First-principles data

With DFT-HSE06, we obtain for TiTa2CN2 in P-3m1 an average volume per atom of 10.3 Å³/atom.
With r²SCAN+rVV10, we obtain for GeBi2Te4 in R-3m an E_f of -0.19 eV per atom. In the lab, it shows a formation enthalpy of -149.8 kJ/mol (298 K, EMF).
Calculations on Ca2TeCl2 in P-3m1 (on the lattice of Sr2TeCl2) with HSEsol yield a calculated band gap of 3.52 eV.
Calculations on In3Ga2N4As in R3m (+1.5% [0001] uniaxial strain) with DFT-HSE06 yield an average volume per atom of 16.0 Å³/atom.
With PET-OMat-S+D3(BJ) (machine-learned potential), we obtain for zinc blende indium(III) nitride ((001)-plane biaxial strain: -1.6%) a lowest zone-center optical phonon frequency (negative if imaginary) of 452.1 cm^-1.
With LAK, we obtain for Cr2InB2 in Cmmm a density of states N(E) averaged over approximately E_F ± 0.4 eV of 0.718 states/eV per atom.
Calculations on InGa3As3N in Pm with DFT-r2SCAN yield an E_f of -0.34 eV per atom.
Calculations on Mn3Ru in Pm-3m with PET-OMat-S (machine-learned potential) yield an E_f of -0.01 eV per atom.
With DFT-PBEsol, we obtain for FePdRhGe in F-43m a calculated density of 10.34 g/cm3, a ⟨d_NN⟩ of 2.602 Å, a lattice parameter along the a axis of 6.010 Å and an avg. NN distance at the Pd site (8 neighbors) of 2.602 Å.
Calculations on AgF2 (silver difluoride) in P2_1/c ((001)-plane biaxial strain: -0.5%) with DFT-r2SCAN (remark: without LO-TO splitting) yield an ω_max(Γ) of 475 cm^-1.
Calculations on delafossite silver aluminum oxide in R-3m with DFT-HSE06 yield an average volume per atom of 11.0 Å³/atom. When AgAlO2 (P63/mmc) is measured, the volume is 11.09 Å³/atom (diffraction).
With MACE-MPA-0 (machine-learned potential), we obtain for Sc2InGaO6 in P-3m1 (-3% strain along the [0001] axis, no transverse cell relaxation) (remark: without LO-TO splitting) an ω_max(Γ) of 616 cm^-1.
With DFT-HSE06, we obtain for MgSe2 in Pnnm (remark: without LO-TO splitting) an ω_max(Γ) of 292 cm^-1.
Calculations on Rb (elemental rubidium) in I4/mmm with MACE-MPA-0 (machine-learned potential) yield an E − E_bcc of 0.00 meV per atom.
Calculations on BaHN in Pnma with r²SCAN+D3(BJ) (remark: doubtful) yield a hole effective mass (harmonic mean over directions) of 0.930 m_e.
With GLLB-SC, we obtain for MgZn3STe3 in Pmm2 (remark: doubtful) a hole effective mass (harmonic mean over directions) of 0.570 m_e.
Calculations on Na3H2F in P-3m1 with DD-r²SCANH yield a calculated band gap of 6.91 eV.
With DFT (LDA), we obtain for CsHBrI in Pm an orientationally averaged electronic relative permittivity ε_r,∞ of 2.813 and a direction-averaged n(0) of 1.677.
Calculations on Pt2FePd5 in I4/mmm with vdW-DF-cx (remark: doubtful: it includes the strain energy of another functional's geometry) yield an E_f of -0.07 eV per atom.
Calculations on HfPt2Ga in P63/mmc with DFT-PBEsol yield an elastic stiffness c33 of 343.4 GPa, an elastic stiffness c44 of 60.35 GPa, a Poisson's ratio (Voigt–Reuss–Hill average) of 0.341, an isotropic aggregate V_P of 4.353 km/s, a polycrystalline transverse sound velocity of 2.140 km/s and an elastic-constant Debye temperature T_D of 279.5 K.
With DFT-r2SCAN, we obtain for BaAuP in I41md an average volume per atom of 25.6 Å³/atom.
Calculations on CdSc2InN in P4/mmm with DFT-r2SCAN (remark: without LO-TO splitting) yield an ω_max(Γ) of 385 cm^-1.
With revTPSS, we obtain for MgCa2Pt2 in Immm a density of states N(E) averaged over approximately E_F ± 0.2 eV of 0.405 states/eV per atom.
Calculations on GaHI in Immm with evGW0@PBEsol yield a calculated band gap of 3.05 eV.
With DFT-PBEsol, we obtain for Co2NiGa in F-43m an E_f of -0.12 eV per atom.
With GW (G0W0 from PBE), we obtain for InScO3 in P6_3/mmc a calculated E_g^dir of 3.589 eV.
With DFT-HSE06, we obtain for Fr2Cs2CuBr3 in Cmmm (remark: doubtful: it includes the strain energy of another functional's geometry) a Fr4CuBr3–Cs4CuBr3 mixing energy (Cmmm endmembers as reference) of 0.375 meV per atom.
Calculations on CaGeTe2 in R-3m (at 3 GPa) with DFT-r2SCAN yield a lowest zone-center optical phonon frequency (negative if imaginary) of 69.31 cm^-1, an orientationally averaged electronic relative permittivity ε_r,∞ of 12.40 and a direction-averaged n(0) of 3.522.
With PET-OMat-S (machine-learned potential), we obtain for LiNbRhIn in F-43m (remark: without LO-TO splitting) an ω_max(Γ) of 394 cm^-1.
Calculations on Hg2AgInSe4 in I-42m with DFT (LDA) yield an E_f of -0.27 eV per atom.
With DFT-PBEsol, we obtain for RbNaMg2As2 in P4mm (on the lattice of KNaMg2As2) (remark: doubtful) an orientationally averaged electronic relative permittivity ε_r,∞ of 7.671 and a direction-averaged n(0) of 2.770.
With DFT-HSE06, we obtain for MgCd7C4 in P-43m an E_f of 1.02 eV per atom.